Computed values

According to DFT-PBEsol, YScAgCu in F-43m has a formation energy of -0.24 eV/atom.

According to DFT-PBEsol, the (11$\bar{2}$0) surface of TlCrVI$_6$ (thallium chromium vanadium iodide) in P312 (film thickness 3.5 Å) has a net magnetic moment of 0.67 μB/atom.

At the hybrid DFT (HSE06) level, a germanium substitutional on tin in In-Sn compound In$_3$Sn in P4/mmm (1 in every 8 substituted) shows a density of states within about 0.4 eV of the Fermi level of 0.435 states/eV per atom.

According to DFT (r2SCAN), substitutional hafnium in gray antimony (Sb) (1 in every 54 substituted) (remark: doubtful) has a density of states within about 0.4 eV of the Fermi level of 0.267 states/eV per atom.

At the N12 level, CaLa2Ni2 in Cmmm shows a formation energy of -0.25 eV/atom.

According to HISS, a neutral Ir interstitial in Mg2IrInO6 in R3 (40-atom cell) (remark: not the ground state; doubtful) has a calculated widest gap near the Fermi level of 1.323 eV.

According to hybrid DFT (HSE06), the Y-Co-Ga compound YCoGa in P31m has a density of states within about 0.4 eV of the Fermi level of 0.577 states/eV per atom.

According to DFT-PBEsol, Mn$_4$Fe$_2$Pd$_2$CoNi$_3$ in I4mm has a calculated band gap of 0.00 eV.

At the DFT-PBEsol level, the Fe-Ga-Al compound Fe$_{10}$GaAl$_5$ in C2 shows a density of states within about 0.4 eV of the Fermi level of 0.770 states/eV per atom, a spin polarisation near the Fermi level of -37.08 % and a largest spin moment on one atom of 2.277 μB.

At the DFT (r2SCAN) level, an indium substitutional on palladium in Mg-Sc-Pd-Cu compound MgSc$_4$PdCu$_2$ in R$\bar{3}$m (1 in every 4 substituted) shows a substitution energy of 1.06 eV.

According to PET-OMAD-S (machine-learned potential), the (001) surface of LaGa3 in C2/m (13.9 Å film) has a surface energy of 0.69 J/m2.

At the HISS level, the (10$\bar{1}$0) surface of Mg$_2$RhSi (magnesium rhodium silicide) in P6$_3$/mmc (film thickness 7.2 Å) (remark: doubtful: it includes the strain energy of another functional's geometry) shows a surface energy of 1.73 J/m2.

At the SevenNet-l3i5 (machine-learned potential) level, ScAsO$_4$ in Cmcm shows a volume of 13.4 Å³/atom.

According to BEEF-vdW, the (100) surface of PbTe$_2$ (lead telluride) in Pnnm (film thickness 9.2 Å) (remark: doubtful: it includes the strain energy of another functional's geometry) has a surface energy of 0.33 J/m2.

According to DFT (r2SCAN), a neutral Nb-on-Ru antisite (next to 8 Nb and 6 Ru) in Nb4Ru5Zn in P4/mmm (40-atom cell, from the pure elements) has a formation energy of -0.35 eV.

At the DFT (r2SCAN) level, a ruthenium substitutional on chromium in cubic Laves phase TaCr$_2$ (1 in every 16 substituted) shows a lattice constant a of 6.911 Å, a mean distance from the doped site to its 6 nearest neighbours of 2.500 Å and a change in volume per atom of 0.750 %.

At the DFT-PBEsol level, the (100) surface of La3IrPt2 in C2/m (6.9 Å film) shows a surface energy of 1.13 J/m2.

At the B1WC level, Sc$_2$MnS$_4$ (scandium manganese sulfide) in Fd$\bar{3}$m (remark: not the ground state) shows a calculated widest gap near the Fermi level of 1.780 eV, a calculated gap between filled and empty levels of 1.780 eV and a largest spin moment on one atom of 4.405 μB. Measurements on it find an ordered moment of 5.27 μB (cubic spinel, single crystal, for Mn, 1.38 K, single-crystal neutron diffraction refinement).

According to DFT-PBEsol, the (001) surface of Au-Cu compound Au$_8$Cu in I4/mmm (film thickness 5.9 Å) has a calculated band gap of 0.00 eV.

According to DFT-PBEsol, melilite-type Be$_2$Pr$_2$GeO$_7$ (remark: not the ground state) has a calculated band gap of 0.00 eV.

At the DFT-PBEsol level, a neutral Ag-on-Zn antisite in Sc4Ag2ZnAl in R-3m (32-atom cell) shows a density of states within about 0.4 eV of the Fermi level of 0.955 states/eV per atom.

According to DFT (r2SCAN), the (101) surface of RaCd$_2$P$_2$ (radium cadmium phosphide) in I4/mmm (film thickness 12.2 Å) has a calculated smallest direct gap of 0.927 eV.

At the DFT (r2SCAN) level, Cd substituting for Mg in CaMg4Sn3 in P4/mmm (12.5% Cd) shows a density of states within about 0.4 eV of the Fermi level of 0.203 states/eV per atom.

According to DFT (LDA), the (110) surface of Ti-W-Ni compound Ti$_2$WNi in P4/mmm (film thickness 4.4 Å) has a work function of 4.15 eV.

According to rVV10, CaThI$_6$ (calcium thorium iodide) in C2/m (remark: without LO-TO splitting) has a highest zone-center phonon frequency of 190 cm-1.

According to DFT-PBEsol, a selenium substitutional on nitrogen (next to 3 Be and 1 P) in Be$_2$PN$_3$ in Cmc2$_1$ (1 in every 18 substituted) (remark: doubtful: two programs disagree under PBEsol) has a net spin moment of the cell of 0.926 μB.

At the DFT (r2SCAN) level, EuRu$_2$Si$_2$ (europium ruthenium silicide) in I4/mmm shows an elastic constant C13 of 62.09 GPa, an elastic constant C33 of 140.8 GPa, an elastic constant C44 of 71.76 GPa, a largest spin moment on one atom of 6.782 μB, a Poisson's ratio (Hill average) of 0.225 and a longitudinal speed of sound in a polycrystal of 5.226 km/s.

At the hybrid DFT (HSE06) level, the (110) surface of Rb$_2$PdF$_3$Cl in Amm2 (film thickness 5.3 Å) shows a calculated smallest direct gap of 3.648 eV.

According to PBEsol+DMFT, Co substituting for In in In2Ge2O7 in Fd-3m (1 in 8) has a largest lasting moment of a d shell in the paramagnet of 3.825 μB and a largest instantaneous moment of a d shell of 3.846 μB.

According to MACE-MPA-0 (machine-learned potential), Cd$_6$TeSe$_5$ in P1 has a highest zone-centre vibration of the computed cell of 178.0 cm⁻¹ and an energy of mixing from CdTe and CdSe in the P3121 structure of 10.28 meV/atom.

According to DFT (LDA), Mg$_2$NiBr$_6$ (magnesium nickel bromide) in C2/m (remark: doubtful: it includes the strain energy of another functional's geometry) has a formation energy of -1.37 eV/atom.

At the MS-B86bl level, Hf$_3$Zr$_3$CN$_3$ in Cm shows a density of states within about 0.4 eV of the Fermi level of 0.505 states/eV per atom.